DFT results

| Crystal | Symmetry | Theory | Remark | Cell volume per atom [A^3/atom] | experiment |
|---|---|---|---|---|---|
| MoPBr | P6_3mc | PET-MAD-S 1.6+D3(BJ) (machine-learned potential) | - | 19.4 | - |
| Cd3HgZnSe5 | Cm | DFT (PBEsol) | - | 27.0 | - |
| CsRb3H4 | Pm-3m | PBE+D3 | - | 28.4 | - |
| Sn2SiGe7C10 | C2 | DFT (PBE) | - | 12.9 | - |
| Si6SnC5 | P31m | DFT (PBEsol) | - | 12.5 | - |
| 4H-germanium | - | DFT (PBE) | - | 23.9 | Ge (Fd-3m): volume 22.64 Å³/atom (298 K, diffraction) |
| Al6Co2Ni | P-31m | MEAM (force field) | doubtful: it relaxed to a cell whose proportions differ from the given one's by over 8% | 14.2 | - |
| Y6TaNbO14 | C2/m | DFT (PBEsol) | - | 12.9 | - |